formula & symmetry & case & theory & remark & result & lab value \\
\hline
SrAl4 & I4/mmm & +1.5% strain applied along the [001] axis & PBE & - & lattice parameter along the a axis 4.438 Å; lattice parameter c 11.43 Å; volumetric mass density 2.885 g cm⁻³; ⟨dNN⟩ 2.819 Å; shortest center-to-vertex distance in the Al coordination polyhedron 2.648 Å; distance from Al to its farthest first-shell neighbor 2.697 Å & unstrained SrAl4 (I4/mmm): a = 4.45, c = 11.187 Å (single crystal, single-crystal X-ray diffraction), density 2.948 g/cm³ (X-ray density) \\
MgZnPI & P3m1 & biaxially strained by +0.8% in the (0001) plane & PET-OMat-S (machine-learned potential) & without LO-TO splitting & highest phonon wavenumber at q = 0 (without LO–TO splitting) 358 cm-1 & - \\
YGa5Al2O12 & R3 & - & PBEsol & - & volumetric mass density 5.697 g cm⁻³; ⟨dNN⟩ 1.928 Å; lattice parameter along the a axis 5.042 Å; lattice parameter c 27.14 Å; mean distance between the yttrium site and the 6 closest atoms 2.231 Å & - \\
Au2In & P63/mmc & - & LDA & - & theoretical E_gap 0.00 eV & - \\
In6Te7 & P21/m & - & r2SCAN & doubtful: it includes the strain energy of another functional's geometry & formation enthalpy -0.37 eV atom⁻¹ & - \\
YSc2N3 & I4/mmm & biaxially strained by -1.5% in the (110) plane & PBEsol & - & average DOS within approximately ±0.2 eV of the Fermi level 0.028 states/eV per atom; strain-induced change in total energy 8.298 meV atom⁻¹; average in-plane stress (tensile positive) -7.193 GPa & - \\
ZrHfO4 & Cmmm & - & HSE06 & - & theoretical E_gap 5.33 eV & - \\
Li2TaNbO6 & R3 & +1.2% biaxial strain in the (0001) plane & HSE06@PBE & - & theoretical smallest direct gap 5.441 eV & - \\
Ge2C3 & R3m & - & LDA & - & average DOS within approximately ±0.2 eV of the Fermi level 0.155 states/eV per atom & - \\
HoMn4P2 & P42/mnm & - & PBE & - & lattice parameter along the a axis 6.992 Å; lattice parameter c 3.689 Å & - \\
Hf2CN & C2/m & ordered variant in R-3m & PW91 & doubtful: it includes the strain energy of another functional's geometry & configurational energy (C2/m ordering taken as zero) -7.513 meV atom⁻¹ & - \\
ScAlO3 & R32 & - & MACE-MPA-0 (machine-learned potential) & - & C44 88.80 GPa & - \\
InS & P63/mmc & - & PBE+D3(BJ) & - & modulus of rigidity (Hill average) 16.26 GPa; Hill-averaged Young's modulus 41.29 GPa; C11 74.09 GPa; C12 24.69 GPa; C13 13.33 GPa & - \\
V4TaC5 & I4/mmm & - & PBEsol & - & volumetric mass density 7.962 g cm⁻³; ⟨dNN⟩ 2.041 Å; lattice parameter along the a axis 2.979 Å; lattice parameter c 20.91 Å; mean distance between the vanadium site and the 6 closest atoms 2.094 Å & - \\
ZrTe2 & - & free-standing 2D crystal, in-plane εxx = εyy = +1.5% & revPBE & - & lowest zone-center optical phonon frequency (negative if imaginary) 94.56 cm-1 & - \\
ordered LiZn0.5Cd0.5P & P-4m2 & -2% strain applied along the [100] axis & PBE+D3(BJ) & - & theoretical E_gap 0.88 eV & - \\
Cd3Mg3SeTe5 & Cm & - & revPBE & - & average electron effective mass 0.13 m_0 & - \\
WP & P-6m2 & - & PBE & - & incompressibility 237 GPa & - \\
pyrochlore In2Ge2O7 & - & under 2 GPa pressure & PBEsol & - & cell volume per atom 10.5 Å³/atom & In2Ge2O7 (C2/m) at ambient pressure: volume 12.73 Å³/atom (300 K, diffraction) \\
In4NP2Sb & P-4m2 & shear strain of +4.5% between the [001] and [100] directions & PBE & doubtful & average DOS within approximately ±0.2 eV of the Fermi level 0.108 states/eV per atom & - \\
rhombohedral LiNiO2 & - & - & WC & - & average DOS within approximately ±0.2 eV of the Fermi level 0.594 states/eV per atom; average Fermi velocity 1.644 10⁵ m/s; near-EF spin polarization 99.98 %; largest single-site spin moment (m_max) 0.770 Bohr magnetons & - \\
1T-TiSe2 & P-3m1 & biaxially strained by -1.6% in the (0001) plane & r2SCAN+rVV10 & - & lowest zone-center optical phonon frequency (negative if imaginary) 144.0 cm-1 & - \\
ordered GeS0.2Se0.2Te0.6 & Cm & +3% strain applied along the [010] axis & PBE & - & hole effective mass (harmonic mean over directions) 0.210 m_0; strain-induced change in total energy 4.576 meV atom⁻¹; uniaxial stress (tension positive) 1.976 GPa & - \\
ordered PtS0.75Se1.25 & P3m1 & - & optB88-vdW & - & incompressibility 47 GPa & - \\